We ran r2SCAN on UCa4K2Si4O16 (P-1, #2) and found that its K0 is 76 GPa.
When Y4Si3 (I-43d, #220) is calculated with r2SCAN, the K0 is 73 GPa.
We ran r2SCAN on HgAg2GeS4 (I-42m, #121) and found that its K0 is 61 GPa.
When V3SiC (Cmcm, #63) is calculated with r2SCAN, the K0 is 230 GPa.
We ran r2SCAN on KVN2 (Pbca) and found that its K0 is 59 GPa.
When MnSn2 (I4/mcm) is calculated with r2SCAN, the K0 is 56 GPa.
We ran r2SCAN on Ti5Na4O12 (C2/m, #12) and found that its K0 is 76 GPa.
When Al3Ni2Ce (P6/mmm, #191) is calculated with r2SCAN, the K0 is 115 GPa.
When VSc8Gd7O16 (R-3m, #166) is calculated with r2SCAN, the K0 is 112 GPa.
We ran r2SCAN+U+rVV10 on orthorhombic manganese orthovanadate and found that its K0 is 115 GPa. As measured, it has a bulk modulus of 106 GPa (high-pressure X-ray diffraction to 12 GPa).
We ran r2SCAN+U on FeCd7Cu16O32 (I-4, #82) and found that its K0 is 152 GPa.
We ran r2SCAN on SnLaNa (P63/mmc, #194) and found that its K0 is 41 GPa.
When SbTeSe4 (P2/m, #10) is calculated with r2SCAN+D4, the K0 is 31 GPa.
When Pt5Y3 (P-62m, #189) is calculated with r2SCAN, the K0 is 138 GPa.
When Al2Ga2Mn3 (C2/m, #12) is calculated with r2SCAN, the K0 is 99 GPa.
We ran r2SCAN on YNiAl4Ge2 (R-3m) and found that its K0 is 95 GPa.
When V2GeN (P63/mmc, #194) is calculated with r2SCAN, the K0 is 160 GPa.
When HgMgSc2 (Fm-3m, #225) is calculated with r2SCAN, the K0 is 69 GPa.
We ran r2SCAN on κ-alumina and found that its K0 is 223 GPa. When Al2O3 (trigonal, R-3c) is measured, the bulk modulus is 253 GPa.
When NbTaSe (P4/nmm, #129) is calculated with r2SCAN, the K0 is 64 GPa.
We ran r2SCAN on InTa4 (C2/m, #12) and found that its K0 is 176 GPa.
We ran r2SCAN on Cu2TiTe3 (C2/m) and found that its K0 is 46 GPa.
When HgPo (Fm-3m) is calculated with r2SCAN, the K0 is 49 GPa.
We ran r2SCAN on Co4ThNd (R3m, #160) and found that its K0 is 97 GPa.
We ran r2SCAN+rVV10 on Cd3GaSbTe3 (R3m) and found that its K0 is 44 GPa.
We ran r2SCAN+rVV10 on BeZn3Te4 (P-43m, #215) and found that its K0 is 54 GPa.
We ran r2SCAN on Sn7Mn5 (I4mm, #107) and found that its K0 is 54 GPa.
We ran r2SCAN on CdRh24Co23As24 (Pm, #6) and found that its K0 is 194 GPa.
When Rh3Pr3Li (Cmcm, #63) is calculated with r2SCAN, the K0 is 79 GPa.
When Ag8Zn4In (P-43m) is calculated with r2SCAN, the K0 is 98 GPa.
When lithium metasilicate (Cmc21, #36) is calculated with r2SCAN, the K0 is 82 GPa.
We ran r2SCAN+rVV10 on Sc5O7 (C2/m, #12) and found that its K0 is 198 GPa.